Computed values

Calculations on SiPdGe in P4/nmm with r²SCAN yield a heat of formation of 0.01 eV per atom. Calculations on tetragonal ordered BaZr0.5Ti0.5O3 in P4mm ((001) in-plane biaxial strain of -1%) with PBE yield a volume of 14.2 A^3/atom. In experiments on unstrained HgCr2S4 (Fd-3m), the ordered moment is 2.71 μB (for Cr, 4.2 K). With PBEsol, we obtain for cubic HgCr2S4 (mercury chromium sulfide) in Fd-3m (+1.5% strain applied along the [001] axis) a density of states within about 0.4 eV of the Fermi energy of 0.089 states/eV per atom, a spin polarisation of the electronic states near the Fermi level of 38.33 %, a largest local magnetic moment (spin contribution) of 2.861 μ_B, an elastic strain energy of 0.780 meV/atom and an axial stress under uniaxial loading (tensile positive) of 0.942 GPa. Calculations on monoclinic HfV3O8 (hafnium vanadium oxide) in Pm with r²SCAN yield a heat of formation of -2.81 eV per atom. Calculations on rhombohedral ordered Cd0.5Zn0.5S in R3m (lattice fixed to that of CdZnSe2) with PBE yield a lowest optical phonon frequency at Γ (imaginary shown as negative) of 60.01 cm-1. With PBE+U, we obtain for hexagonal EuVGe3 (europium vanadium germanide) in P63/mmc a heat of formation of -0.41 eV per atom. Calculations on monoclinic CaMgH4 (calcium magnesium hydride) in P21/m ((010) in-plane biaxial strain of -0.75%) with LDA (remark: doubtful: it relaxed to a cell whose proportions differ from the given one's by over 8%) yield an elastic strain energy of 0.341 meV/atom and a mean in-plane stress (negative in compression) of -0.762 GPa. Calculations on La2ScTiO6 in P4/mmm with MACE-MPA-0 (machine-learned potential) (remark: without LO-TO splitting) yield a highest phonon wavenumber at q = 0 (without LO–TO splitting) of 673 cm-1. With r²SCAN, we obtain for monoclinic ordered Hf0.5Zr0.5O2 in Pc ((100) in-plane biaxial strain of -1%) (remark: doubtful) a directional harmonic mean hole mass ⟨1/mh*⟩⁻¹ of 2.748 m_e. As measured, Mg3Al2N4 (hexagonal) has a density of 3.05 g/cm³. Calculations on monoclinic Mg3Al2N4 (magnesium aluminum nitride) in C2/c with PBE yield a lattice parameter a of 10.01 Å, a lattice parameter b of 7.269 Å, a unit-cell parameter c of 5.493 Å, a ρ of 3.040 g cm⁻³, an avg. NN distance rNN of 1.989 Å and a cell angle beta (conventional cell) of 90.34 degrees. Calculations on a 2D slab of ordered Sn0.5Ge0.5Se (biaxial strain ε∥ = +3%) with r²SCAN+rVV10 yield an IP of 5.30 eV. In the lab, unstrained CdF2 (Fm-3m) shows a smallest direct gap of 8.4 eV. Calculations on cubic cadmium(II) fluoride ((111) in-plane biaxial strain of -2%) with GW (G0W0@PBE) yield a calculated lowest direct bandgap of 6.115 eV. With PET-OMat-S (machine-learned potential), we obtain for hexagonal As2Be3InP in P-6m2 (remark: without LO-TO splitting) a highest phonon wavenumber at q = 0 (without LO–TO splitting) of 572 cm-1. Calculations on a sheet of GaOCl with PBE yield an IP of 8.16 eV. Calculations on Ga2TeSe in P3m1 with r²SCAN+D3(BJ) yield a volume of 27.4 A^3/atom. Calculations on rhombohedral BiSbSeTe2 in R3m ((0001) in-plane biaxial strain of +3.6%) with PBE+D3(BJ) yield an out-of-plane strain ε⊥ for the (0001) orientation of -4.014 %.